DFT results

compound	space group	system	measured	theory	volume [Å³/atom]
cadmium zinc sulfide (Cd$_2$ZnS$_3$)	P3m1	-	-	PET-OMAD-S (machine-learned potential)	22.8
ordered Ge$_{0.25}$Si$_{0.75}$	P2$_1$/m	-	-	WC	20.7
cobalt nickel silicide (CoNi$_2$Si$_6$)	I4/mmm	biaxial ε$_∥$ = +1%, (110) plane	-	PBE	13.2
bismuth titanium oxide (BiTiO$_3$)	Pm-3m	external pressure of 4 GPa	-	PET-OMat-S (machine-learned potential)	12.2
HfTiSiGe	Pm	-1% biaxial strain in the (001) plane	-	PBEsol	16.0
CuPt-ordered In$_{0.5}$Ga$_{0.5}$As	R3m	-	-	LAK	26.9
tetragonal Fe$_2$BaAs$_2$	I4/mmm	biaxial ε$_∥$ = -1.5%, (110) plane	unstrained Fe2BaAs2 (I4/mmm): volume 20.43 Å³/atom (293 K, diffraction)	MACE-MPA-0 (machine-learned potential)	19.3
Ti	Im-3m	-	volume 17.68 Å³/atom (298 K, diffraction)	GFN1-xTB (tight binding)	17.7